Calculated properties

1. Tl$_4$CsF$_5$ (space group #12): r2SCAN computed band gap 3.31 eV
2. Cu$_3$K$_3$P$_2$ (space group #166): PBE mass per unit volume 3.20 g/cm³, formation energy with respect to competing phases -52 meV/atom, cohesive energy 2.86 eV/atom
3. lithium tantalate (space group #52): r2SCAN average volume per atom 11.1 Å³/atom; vs observed: LiTaO3 (R3c): volume = 10.56 Å³/atom (diffraction)
4. LuTlS$_2$ (space group #194): r2SCAN+rVV10 mass per unit volume 7.51 g/cm³, cohesive energy 4.96 eV/atom
5. LiHoC$_2$N$_4$ (space group #58): r2SCAN+rVV10 formation energy -0.91 eV/atom
6. IrZr$_2$Hf$_3$Sb$_3$ (space group #193): PBE average volume per atom 21.2 Å³/atom
7. AuCa$_2$N (space group #63): the RPA on formation and cohesion (on PBEsol's orbitals) RPA atomization energy per atom 3.56 eV/atom, formation energy from exact exchange plus RPA correlation (EXX+RPA) -0.79 eV/atom
8. Sc2O2(SO4) (space group C2/c): r2SCAN+rVV10 computed band gap 4.37 eV
9. TaKO$_2$ (space group #194): HSE06 average volume per atom 12.5 Å³/atom
10. B2 VRu (space group Pm-3m): PBE magnetization M 0.29 μB/atom
11. La2SnI2 (space group R-3m): r2SCAN+rVV10 formation energy -1.42 eV/atom
12. Tl$_2$Li$_2$GeTe$_4$ (space group #42): r2SCAN+rVV10 average volume per atom 29.0 Å³/atom
13. barium thorate (space group #63): r2SCAN formation energy -3.55 eV/atom
14. B2 IrLu, element: H: r2SCAN average binding energy of interstitial H 0.13 eV/atom, volume expansion upon H insertion 32.9 %, energy above competing phases after full H insertion 63 meV/atom, volume expansion per absorbed hydrogen atom 4.1 Å3, average binding energy per inserted H atom 0.13 eV
15. NdCu3Ru4O12 (space group Im-3): r2SCAN (remark: 4f moments left out) magnetization M 0.20 μB/atom
16. Cr$_3$GaO$_6$ (space group #146): PBE computed minimum direct energy gap 1.62 eV
17. Sr3Ca5Ni (space group P3m1): PBE average volume per atom 42.2 Å³/atom
18. Ra2LaReO6 (space group Ima2): HSE06 computed minimum direct energy gap 1.81 eV, mass per unit volume 8.36 g/cm³, formation energy with respect to competing phases 125 meV/atom
19. Mn$_2$Cu$_3$Cl$_{10}$ (space group #12): r2SCAN mass per unit volume 3.34 g/cm³, formation energy with respect to competing phases 28 meV/atom, cohesive energy 3.14 eV/atom
20. CaZnC$_2$O$_6$ (space group #148): r2SCAN+rVV10 mass per unit volume 3.54 g/cm³, formation energy with respect to competing phases 6 meV/atom, cohesive energy 5.69 eV/atom; vs observed: density = 3.45 g/cm³ (minrecordite, dolomite type, specific gravity)
21. PtSi$_3$P$_2$ (space group #1): r2SCAN average volume per atom 17.1 Å³/atom
22. Sc2S3-type lutetium(III) selenide: PBEsol, at 300 K with vibrations V(300 K) from PBEsol including phonons 26.30 Å³/atom
23. GdAuPb (space group F-43m): r2SCAN magnetization M 0.00 μB/atom
24. Gd2LuPt2 (space group C2/m): r2SCAN shear modulus μ 29 GPa, elastic modulus 77 GPa